compound, space group, system, functional, remark, result, experiment
Cu2SnTe3, Imm2, at 3 GPa, MN15-L, -, density of states within about 0.2 eV of the Fermi energy 0.052 states/eV per atom, -
HfSi4C5, "Cm, no. 8", -, DFT-PBEsol, -, density of states within about 0.2 eV of the Fermi energy 0.259 states/eV per atom, -
WP4, "C2/m, no. 12", -, vdW-DF3-opt1, -, density of states within about 0.2 eV of the Fermi energy 0.333 states/eV per atom, -
Lu2PdAg, "P4/mmm, no. 123", in the Y2PdAg lattice, hybrid DFT (HSE06), -, density of states within about 0.2 eV of the Fermi energy 0.465 states/eV per atom, -
Fe4ZrSi3, "P4/mmm, no. 123", -, DFT (r2SCAN), -, density of states within about 0.2 eV of the Fermi energy 0.291 states/eV per atom, -
B19 WIr, "Pmma, no. 51", -, r2SCAN+D3(BJ), -, density of states within about 0.2 eV of the Fermi energy 0.586 states/eV per atom; average v_F 5.748 10⁵ m/s, -
Ti4GeC2Sb, P-6m2, -, WC, -, density of states within about 0.2 eV of the Fermi energy 0.566 states/eV per atom, -
ordered PdIn0.5Al0.5, "P4/mmm, no. 123", -, vdW-DF-cx, -, density of states within about 0.2 eV of the Fermi energy 0.334 states/eV per atom, -
Ba2CuO3, "Immm, no. 71", -, LDA+U, -, density of states within about 0.2 eV of the Fermi energy 0.119 states/eV per atom, -
Pt5AlP, "P4/mmm, no. 123", -, DFT (LDA), -, density of states within about 0.2 eV of the Fermi energy 0.145 states/eV per atom, -
VW2B2, "P4/mbm, no. 127", -, DFT (r2SCAN), -, density of states within about 0.2 eV of the Fermi energy 0.420 states/eV per atom, -
Ti3Cu4, "I4/mmm, no. 139", -1% strain applied along the [001] axis, hybrid DFT (HSE06), -, density of states within about 0.2 eV of the Fermi energy 0.303 states/eV per atom; near-E_F spin polarization -5.05 %; largest on-site spin moment 0.555 μ_B; strain energy 0.711 meV per atom; applied uniaxial stress (σ > 0 for tension) -1.434 GPa, "unstrained Ti3Cu4 (I4/mmm): ordered moment = 0.17 μB (single crystal, for Ti, 5 K, single-crystal neutron diffraction)"
NiAgSn, "I4/mmm, no. 139", -, DFT (LDA), -, density of states within about 0.2 eV of the Fermi energy 0.617 states/eV per atom, -
Ga3Sn, Pm-3m, -, hybrid DFT (HSE06), doubtful, density of states within about 0.2 eV of the Fermi energy 0.359 states/eV per atom; average v_F 12.43 10⁵ m/s, -
ordered Hf0.5Ti0.5B2, "P6/mmm, no. 191", -, hybrid DFT (HSE06), -, density of states within about 0.2 eV of the Fermi energy 0.095 states/eV per atom, -
Ti6AgSn2, "P-62m, no. 189", -, DFT-PBEsol, -, density of states within about 0.2 eV of the Fermi energy 1.030 states/eV per atom; VRH shear modulus G 45.73 GPa; Hill-averaged Young's modulus 122.1 GPa; single-crystal elastic constant C11 184.3 GPa; single-crystal elastic constant C12 105.6 GPa; single-crystal elastic constant C13 102.6 GPa, -
Ti4V2CN, "P-3m1, no. 164", -, hybrid DFT (HSE06), -, density of states within about 0.2 eV of the Fermi energy 0.725 states/eV per atom, -
Ni2CuAl3, Cmmm, -, HSE12s, -, density of states within about 0.2 eV of the Fermi energy 0.204 states/eV per atom, -
CaPd2PAs, "I4mm, no. 107", -, r2SCAN+rVV10, -, density of states within about 0.2 eV of the Fermi energy 0.365 states/eV per atom, -
Al2BiAsTe4, "P2/m, no. 10", -, DFT (LDA), -, density of states within about 0.2 eV of the Fermi energy 0.446 states/eV per atom, -
RuCuGa2, "P4/mmm, no. 123", in the RuIrGa2 lattice, AM05, -, density of states within about 0.2 eV of the Fermi energy 0.475 states/eV per atom; average v_F 5.551 10⁵ m/s, -
MnCu4In, "F-43m, no. 216", +3% strain applied along the [110] axis, DFT-PBEsol, -, density of states within about 0.2 eV of the Fermi energy 0.304 states/eV per atom; near-E_F spin polarization 38.25 %; largest on-site spin moment 3.947 μ_B; strain energy 4.862 meV per atom; applied uniaxial stress (σ > 0 for tension) 3.920 GPa, "unstrained MnCu4In (P63mc): ordered moment = 4.5 μB (for Mn, at 22 K, by neutron diffraction)"
NbSnS2Se2, P-3m1, "+2.4% biaxial strain in the (0001) plane, other dimensions held", SG4, -, density of states within about 0.2 eV of the Fermi energy 0.418 states/eV per atom, -
Au2B, "Pnnm, no. 58", in the Pt2B lattice, DFT-PBEsol, -, density of states within about 0.2 eV of the Fermi energy 0.463 states/eV per atom, -
TiRhNiCu, Pmmm, -, hybrid DFT (HSE06), -, "density of states within about 0.2 eV of the Fermi energy 0.180 states/eV per atom; average v_F 4.161 10⁵ m/s; VRH shear modulus G 94.90 GPa; Hill-averaged Young's modulus 246.3 GPa; Poisson's ratio (Hill) 0.298; speed of sound (longitudinal, polycrystalline) 6.052 km/s", -
A15 vanadium-gallium, "Pm-3n, no. 223", -, mBEEF, -, density of states within about 0.2 eV of the Fermi energy 1.711 states/eV per atom, -
CrNi5, "P-62m, no. 189", -, hybrid DFT (HSE06), -, density of states within about 0.2 eV of the Fermi energy 0.420 states/eV per atom; near-E_F spin polarization -39.85 %; largest on-site spin moment 3.427 μ_B, -
Ti2CoIr2CuGa2, P-4m2, -, DFT (LDA), -, density of states within about 0.2 eV of the Fermi energy 0.677 states/eV per atom; near-E_F spin polarization 17.73 %; largest on-site spin moment 0.949 μ_B, -
CdSn, "Pm-3m, no. 221", in the InSn lattice, HSE03, -, density of states within about 0.2 eV of the Fermi energy 0.452 states/eV per atom; average v_F 13.21 10⁵ m/s, -
Zr3SSeTe4, "P3m1, no. 156", -2% equibiaxial strain in (0001), DFT (r2SCAN), -, density of states within about 0.2 eV of the Fermi energy 0.202 states/eV per atom, -
CuScSn, "P63mc, no. 186", in the CuTiSn lattice, DFT (LDA), -, density of states within about 0.2 eV of the Fermi energy 0.508 states/eV per atom, -
Sc3AlC, "P63/mmc, no. 194", -, WC, -, density of states within about 0.2 eV of the Fermi energy 0.323 states/eV per atom, -